Calculated properties

r²SCAN+SOC gives a neutral In-on-Sb antisite (InSb) (next to 4 In) in ordered In0.5Ga0.5P0.5Sb0.5 [Pmm2, No. 25] (32-atom cell, chemical potentials of the pure elements) (remark: doubtful: it includes the strain energy of another functional's geometry) a defect formation enthalpy ΔHf of 0.96 eV.
DFT (LDA) predicts that AgBr2Cs(001) [P4/nmm, No. 129] (t_film = 10.1 Å) has an ionisation energy of 5.22 eV.
DFT-PBEsol predicts that Te on the Ag site (TeAg) in wurtzite-stannite Ag2HgSe4Sn (substitution level 1/8) (remark: doubtful: the moment doesn't fit the electron count, so bands are partly filled on this k-mesh) has a total spin moment ms of the cell of 0.750 Bohr magnetons and a largest single-site spin moment (m_max) of 0.219 Bohr magnetons.
SevenNet-l3i5 (machine-learned potential) gives Cu2F8Zr [I422, No. 97] a wavenumber of the lowest-lying optical phonon at the Brillouin zone centre (negative if imaginary) of 49.74 cm^-1.
DFT (r2SCAN) predicts that Rb2GeClI2Br [Immm] has a formation enthalpy of -1.44 eV per atom.
DFT (LDA) gives the neutral H interstitial (H_{i}) in Al2Ti [Pmmn, No. 59] (24-atom supercell, Al-rich conditions) (remark: doubtful: it includes the strain energy of another functional's geometry) a defect formation enthalpy ΔHf of -0.90 eV.
vdW-DF3-opt1 predicts that In substituting for Sb in SrAgCu2Sb2 [P-3m1] (1 in 8) (remark: doubtful: it includes the strain energy of another functional's geometry) has an energy of substitution of 0.46 eV.
hybrid DFT (HSE06) gives CaHPZn(11-20) [P6_3mc, No. 186] (t_film = 4.0 Å) a surface energy γ of 0.68 J m⁻².
DFT (r2SCAN) gives WPt2 [Cmcm] an average volume per atom of 15.2 Å³ per atom.
DFT (r2SCAN) gives a neutral S-on-Si antisite (SSi) in S5Sc5Si [C2/m, No. 12] (44-site supercell) a mean radial displacement of the defect's first coordination shell (positive outward) of 0.016 Å and a largest host-atom relaxation distance of 0.033 Å.
DFT-PBEsol predicts that NPdTi2(11-20) [P6_3/mmc, No. 194] (t_film = 4.4 Å) has a surface energy γ of 2.30 J m⁻².
DFT (r2SCAN) predicts that Zn on the Ge site (ZnGe) (5-fold site) in AlCu4Ge3Y2 [C222, No. 21] (substitution level 1/9) has a density of states within about 0.4 eV of the Fermi energy of 0.312 states/eV per atom.
optB88-vdW predicts that C2TaZr [Pmmn, No. 59] (remark: doubtful: it includes the strain energy of another functional's geometry) has a formation enthalpy of -0.94 eV per atom.
DFT (r2SCAN) gives a neutral vacancy on the Rh sublattice (VRh) in NiRh2Ta [P4/mmm, No. 123] (32-site supercell) a density of states within about 0.4 eV of the Fermi energy of 0.606 states/eV per atom.
SG4 predicts that AlPtY2(110) [P4/mmm, No. 123] (t_film = 10.0 Å) has an electron work function of 3.45 eV.
DFT-PBEsol gives AgPd5Cd2 [I4/mmm] (remark: doubtful: the cell and its end members may not have kept one structure) an E_mix (ref. Ag3Cd and Pd3Cd, both Pm-3m) of -31.03 meV per atom.
r²SCAN+SOC predicts that a neutral Ba interstitial (Ba_{i}) in AlBa2 [I4/mmm, No. 139] (27-atom supercell, Al-rich conditions) has a defect formation enthalpy ΔHf of 1.09 eV.
HISS gives AgO2Rb(100) [Cmcm, No. 63] (t_film = 9.3 Å) an ionisation energy of 5.48 eV.
DFT (r2SCAN) gives Si on the In site (SiIn) in Cl6Fr2InLi [Fm-3m, No. 225] (substitution level 1/4) a total spin moment ms of the cell of 1 Bohr magnetons and a largest single-site spin moment (m_max) of 0.367 Bohr magnetons.
MACE-MPA-0+D3(BJ) (machine-learned potential) gives ordered Mg0.5Cd0.5Te [Cm, No. 8] a GH of 11.26 GPa, an E_VRH of 30.82 GPa, a ν (Hill average) of 0.369, a longitudinal wave velocity of the polycrystalline aggregate of 3.372 km/s, a transverse sound velocity vt of the polycrystalline aggregate of 1.535 km/s and an elastic-constant Debye temperature TD of 158.9 K.
hybrid DFT (HSE06) predicts that AsCdCs [P4/nmm, No. 129] has an average volume per atom of 32.4 Å³ per atom.
DFT-PBEsol predicts that a neutral Zr interstitial in Zr3TiWSi3 [P-6c2] (32-atom cell, from the pure elements) has a defect formation enthalpy ΔHf of 3.67 eV.
EAM (force field) predicts that Mo8W [I4/mmm, No. 139] has a bulk modulus of 274 GPa.
HSEsol gives Bi on the Sb site (BiSb) (site 6 of 6) in Sb6Se2Te7 [P1, No. 1] (substitution level 1/12) a theoretical maximum gap around the Fermi energy of 0.287 eV and a theoretical occupied-unoccupied gap of 0.287 eV.
DFT-PBEsol predicts that CoFe2Ge8Ni [Immm, No. 71] has an average volume per atom of 16.4 Å³ per atom.
hybrid DFT (HSE06) predicts that ordered K0.5Rb1.5CdCl2Br2 [Amm2, No. 38] has a theoretical Eg of 4.06 eV.
r²SCAN+D3(BJ) predicts that Br substituting for Se (site 4 of 4) in InGaSe2 [P3m1] (1 in 16) has a cell parameter a of 3.889 Å, a c-axis length of 16.51 Å, a doped-site bond distance d_avg, averaged over the 3 nearest neighbours of 2.829 Å and a ΔV_atom/V_atom of 0.464 %.
optB88-vdW predicts that Hf on the Ta site (HfTa) in Ge3Si3Ta2Ti [C2, No. 5] (25% Hf substitution) has a density of states within about 0.4 eV of the Fermi energy of 0.294 states/eV per atom.
rev-vdW-DF2 predicts that INTh [P4/nmm, No. 129] has a cell parameter a of 4.108 Å, a c-axis length of 9.211 Å, a calculated density of 7.967 g/cm^3, an average distance from each atom to its closest neighbor of 2.735 Å and a mean separation ⟨d⟩ between thorium and its 4 closest neighbors of 2.350 Å. When INTh (P4/nmm) is measured, a = 4.107, c = 9.242 Å.
PET-OMat-S (machine-learned potential) predicts that Ag2As3BiCu2Sr4 [Imm2, No. 44] has a GH of 26.76 GPa, an E_VRH of 67.43 GPa, an ω_max(Γ) of the simulation cell of 219.5 cm^-1, an E_mix (ref. Sr2AgCuAs2 and Sr2AgCuBi2, both P-6m2) of 33.50 meV per atom, a ν (Hill average) of 0.260 and a longitudinal wave velocity of the polycrystalline aggregate of 3.687 km/s.
PET-MAD-S 1.6 (machine-learned potential) gives a neutral Zr-on-Pt antisite (ZrPt) in Pt3Ti2Zr3 [P6_3/mcm, No. 193] (32-atom cell, chemical potentials of the pure elements) a defect formation enthalpy ΔHf of 3.61 eV.
mBEEF gives the (001) surface of AuO [C2/c] (10.2 Å film) (remark: doubtful: it includes the strain energy of another functional's geometry) a surface energy γ of 1.02 J m⁻².